Calculated properties

| Formula | Symmetry | Case | experimental value | Method | Average volume per atom [Å³ per atom] |
|---|---|---|---|---|---|
| CaRu₂ZrO₆ | R32 | at 10 gigapascals | - | DFT-PBEsol | 10 |
| B₄P₂AsSb | Pmm2 | +2% [001] uniaxial strain | - | MACE-MPA-0 (machine-learned potential) | 14 |
| SiGe₇ | Cm | (010) in-plane biaxial strain of -2% | - | PET-OMAD-S (machine-learned potential) | 22 |
| Li₃Fe₃NbO₈ | R-3m | +0.75% [0001] uniaxial strain | - | PET-OMat-S (machine-learned potential) | 11 |
| Co₂Ni₂Cu | R-3m | - | - | EAM (force field) | 11 |
| Cd₃MgZn₂O₆ | P31m | - | - | PET-OMat-S (machine-learned potential) | 15 |
| T2-phase NaNbO₃ | - | (110) in-plane biaxial strain of +1% | unstrained NaNbO3 (Pbcm): volume = 11.92 Å³/atom (diffraction) | DFT-PBE | 12 |
| Ti4HgPbC2 | P-6m2 | +0.5% biaxial strain in the (11-20) plane | - | DFT-PBEsol | 15 |